MgCoPtIn [P4/mmm], 2:2 superlattice | PBEsol | ΔHf -0.28 eV atom⁻¹
Hf3Al [Pmmn] | LDA (remark: doubtful: it includes the strain energy of another functional's geometry) | ΔHf -0.20 eV atom⁻¹
MnFe3 [P4/mmm] | r2SCAN (remark: doubtful: it includes the strain energy of another functional's geometry) | ΔHf 0.16 eV atom⁻¹
B2 MgLi [Pm-3m] | PBEsol | ΔHf -0.07 eV atom⁻¹
ScAlN2 [Pmc21] | PBEsol | ΔHf -1.60 eV atom⁻¹
CeSnO4 [P4/nmm], 2 + 2 superlattice | MACE-MPA-0 (machine-learned potential) | ΔHf -2.56 eV atom⁻¹
IrAl5 [P4/mmm] | SCAN (remark: doubtful: it includes the strain energy of another functional's geometry) | ΔHf -0.39 eV atom⁻¹
Ti2CrWMn2 [P4mm], 1:1 superlattice | optB86b-vdW | ΔHf -0.17 eV atom⁻¹
Ti2Cu5Ni5 [Pmma], 2 + 2 superlattice | MACE-MPA-0 (machine-learned potential) | ΔHf -0.19 eV atom⁻¹
GeSe2 [I-42d] | PET-MAD-S 1.6 (machine-learned potential) | ΔHf -0.31 eV atom⁻¹; vs experimental value: GeSe2 (P21/c): formation enthalpy = -102 kJ/mol (by combustion calorimetry in fluorine)
Ca2La2Zn2Al [R-3m], 2:2 superlattice | PET-OMat-S (machine-learned potential) | ΔHf -0.16 eV atom⁻¹
MoPd3 [I4/mmm] | PBEsol | ΔHf -0.09 eV atom⁻¹